DFT results

With optB86b-vdW, we obtain for spinel MnCr₂S₄ a net spin moment of 0.14 μB/atom. Experimentally, it has a saturation moment per atom of 0.181 μB (spinel, 4.2 K, at 10 kOe).
With r²SCANh, we obtain for FeSi-type MnSi a net spin moment of 1.15 μB/atom. Experimentally, MnSi (P213) has a saturation moment per atom of 0.2 μB (below Curie temperature).
Calculations on perovskite SmCrO₃ with optB88-vdW (remark: in its own antiferromagnetic order; 4f moments left out) yield a net spin moment of 0.00 μB/atom.
With DFT-LDA, we obtain for cubic V (Im3̄m, cubic) a net spin moment of 0.00 μB/atom.
With r²SCAN+rVV10, we obtain for rhombohedral Ba₃Cr₂O₈ (R3̄m, rhombohedral) (remark: in its own antiferromagnetic order) a net spin moment of 0.00 μB/atom.
Calculations on orthorhombic bixbyite Mn₂O₃ with revTPSS (remark: in its own antiferromagnetic order) yield a net spin moment of 0.00 μB/atom.
With SCAN, we obtain for Pd2HfIn (Fm-3m) a net spin moment of 0.00 μB/atom.
Calculations on Mo with BLYP yield a net spin moment of 0.00 μB/atom.
Calculations on CsCl-type GdRh with HSE06+D3 yield a net spin moment of 3.46 μB/atom. Measurements on GdRh (phase not stated) find a saturation moment per atom of 3.3 μB (4.2 K).
With r2SCAN meta-GGA, we obtain for L21 Ni₂MnGa a net spin moment of 1.19 μB/atom. In the lab, Ni2MnGa (Fm-3m) shows a saturation moment per atom of 1 μB (bulk samples).
With r2SCAN meta-GGA, we obtain for CuAl2-type Mn₂B a net spin moment of 0.02 μB/atom.
Calculations on tetragonal Cr₅Si₃ (I4/mcm, tetragonal) with r2SCAN meta-GGA (remark: in its own antiferromagnetic order) yield a net spin moment of 0.00 μB/atom.
With r²SCANh, we obtain for cubic Pd₂TiIn (Fm3̄m, cubic) a net spin moment of 0.17 μB/atom.
Calculations on thiospinel CuRh₂S₄ with r²SCANh yield a net spin moment of 0.10 μB/atom.
Calculations on CsCl-type HfRh with DFT (PBEsol) yield a net spin moment of 0.00 μB/atom.
With MS2, we obtain for cubic GaMo₄S₈ a net spin moment of 0.08 μB/atom.
With RPBE, we obtain for KEuSiS4 (P21) a net spin moment of 0.86 μB/atom.
With PBE+D3, we obtain for tetragonal Sc₂Co (I4/mcm, tetragonal) a net spin moment of 0.00 μB/atom.
Calculations on tetragonal Zr₂Co (I4/mcm, tetragonal) with vdW-DF3-opt2 yield a net spin moment of 0.00 μB/atom.
Calculations on spinel ZnFe₂O₄ with r²SCAN+rVV10 (remark: in its own antiferromagnetic order) yield a net spin moment of 0.00 μB/atom.
Calculations on CuHg(SeO3)2 (P21/c) with PBE+D3 (remark: in its own antiferromagnetic order) yield a net spin moment of 0.00 μB/atom.
With revPBE, we obtain for orthorhombic Eu₃Sb₄S₉ (Pnma, orthorhombic) (remark: it relaxed far from the starting structure) a net spin moment of 1.29 μB/atom.
Calculations on hexagonal Mn5Si3 (P63/mcm) with optB88-vdW (remark: in its own antiferromagnetic order) yield a net spin moment of 0.00 μB/atom.
With r²SCAN+D3, we obtain for W18O49 (P2/m) a net spin moment of 0.00 μB/atom.
With AM05, we obtain for cubic LaTi₂Al₂₀ (Fd3̄m, cubic) a net spin moment of 0.00 μB/atom.
With HSE06+D3, we obtain for B2 TiFe a net spin moment of 0.30 μB/atom.
Calculations on cubic Ce₃Pd₃Bi₄ (I4̄3d, cubic) with r²SCAN+rVV10 yield a net spin moment of 0.08 μB/atom.
With AM05, we obtain for Fe2GeO4 (Fd-3m) a net spin moment of 1.14 μB/atom.
Calculations on Heusler Fe₂MnSi with r²SCAN+D3 (remark: in its own antiferromagnetic order) yield a net spin moment of 0.00 μB/atom. As measured, it has a saturation moment per atom of 0.65 μB (magnetization).
Calculations on Cu3CdTi4O12 (Im-3) with HSEsol (remark: in its own antiferromagnetic order) yield a net spin moment of 0.00 μB/atom.
Calculations on hexagonal VCo₃ (P6₃/mmc, hexagonal) with BLYP yield a net spin moment of 0.00 μB/atom.
Calculations on A15 Nb3Pb (Pm-3n) with PBE+D3 yield a net spin moment of 0.00 μB/atom.